Calculated properties

r2SCAN+D3(BJ) gives TiPtO4 (C2/m) an energy of formation of -1.82 eV/atom.
evGW0@r2SCAN predicts that O4 Pb3 Zn1 (Amm2, orthorhombic) has a calculated smallest direct gap of 1.135 eV and a median energy of the optical transitions of 5.414 eV.
r2SCAN+SOC predicts that Pd1 Pt3 Se8 (R-3, rhombohedral) (+2.4% (0001) biaxial strain, out-of-plane dimension fixed) has a density of states within about 0.4 eV of the Fermi level of 0.634 states/eV per atom.
GGA-PBEsol predicts that Al1 Ni5 Re1 (P4/mmm, tetragonal) has a density of 9.780 g/cm³, a mean distance to the nearest neighbour of 2.463 Å, a lattice constant a of 3.518 Å, a lattice constant c of 6.951 Å and a mean distance from the Re site to its 12 nearest neighbours of 2.491 Å.
r2SCAN+D3(BJ) gives stibnite antimony(III) sulfide (-0.75% uniaxial deformation along [001]) a mean electron mass of 0.41 m_e.
LDA gives K2 Na2 Po1 Te1 (P4/nmm, tetragonal) an elastic constant C33 of 31.75 GPa, an elastic constant C44 of 9.05 GPa, a Poisson's ratio (Hill average) of 0.285, a longitudinal speed of sound in a polycrystal of 2.994 km/s, a transverse speed of sound in a polycrystal of 1.643 km/s and an elastic Debye temperature of 169.7 K.
r²SCAN gives Mn3 O4 Sr1 (P4/mmm, tetragonal) (remark: doubtful) a net moment of 1.44 μB/atom.
r²SCAN predicts that ordered In0.75Ga0.25P (Amm2, orthorhombic) (+2.25% biaxial strain parallel to (001)) has a hole mass (harmonic mean over directions) of 0.178 m_e, an energy relative to the unstrained cell of 7.541 meV/atom and a mean in-plane stress, positive in tension of 2.181 GPa.
PET-OMat-S (machine-learned potential) predicts that Ge8S3Se4Te (P4/mmm) has a lowest optical phonon at the zone centre (negative if imaginary) of -136.3 cm⁻¹.
HSE gives Cd2 Ge3 O8 (C2/m, monoclinic) a calculated band gap of 3.59 eV.
r2SCANh predicts that Ac2 I2 Si1 (P-3m1, trigonal) (+2% (0001) biaxial strain, out-of-plane dimension fixed) has a calculated band gap of 1.06 eV.
LDA gives ordered Ba0.5Sr0.5NiZnGe2 (C222, orthorhombic) (pressure: 4 GPa) a density of states within about 0.2 eV of the Fermi level of 0.481 states/eV per atom.
r²SCAN gives Nb1 O4 Zr1 (R-3m, rhombohedral) a density of states within about 0.2 eV of the Fermi level of 1.053 states/eV per atom.
PBEsol+D3 gives Bi4Sb2Se9 (Cm) a calculated smallest direct gap of 0.175 eV.
GGA-PBEsol gives B3 Rb1 S5 (P1, triclinic) an energy of formation of -0.66 eV/atom.
GGA-PBEsol predicts that Al1 Co1 Hg1 Rh1 (F-43m, cubic) (keeping the RhCoZnAl lattice) has a bulk modulus of 357 GPa.
r²SCAN gives La1 O4 Y2 (Cmcm, orthorhombic) a longest distance from O to its first shell of neighbours of 2.577 Å.
r2SCAN+D3(BJ) gives Pt3 S3 Se5 Ta1 (P3m1, trigonal) (remark: without LO-TO splitting) a top optical phonon of 330 cm-1.
rVV10 gives TiFe4Ir (F-43m) (-2.4% uniaxial strain along [001]) a net moment of 1.18 μB/atom.
PET-OMat-S (machine-learned potential) predicts that Ge3 Ni1 Pd1 Ru2 Si1 (P1, triclinic) (ordering with P1 symmetry, 50% of pairs unlike) has a bulk modulus of 154 GPa.
PBEsol+DMFT gives Au4 V1 (C2/m, monoclinic) (-2.4% biaxial strain parallel to (001)) a calculated band gap of 0.00 eV.
LDA predicts that Ga5 Mn2 (P4/mbm, tetragonal) (pressure: 6 GPa) has a density of states within about 0.4 eV of the Fermi level of 0.515 states/eV per atom, a spin polarisation near the Fermi level of -17.85 % and a largest spin moment on one atom of 1.829 μB. In experiments on Ga5 Mn2 (P4/mbm) at ambient pressure, the ordered moment is 1.777 μB (for Mn, neutron diffraction).
HSE gives LiCuSO4 (I-4) a calculated band gap of 3.86 eV.
PBEsol+DMFT gives Ag1 Te2 Ti1 (Cm, monoclinic) a largest lasting moment of a d shell in the paramagnet of 0.509 μB, a largest instantaneous moment of a d shell of 1.649 μB and a mass enhancement of the quasiparticles of 1.481.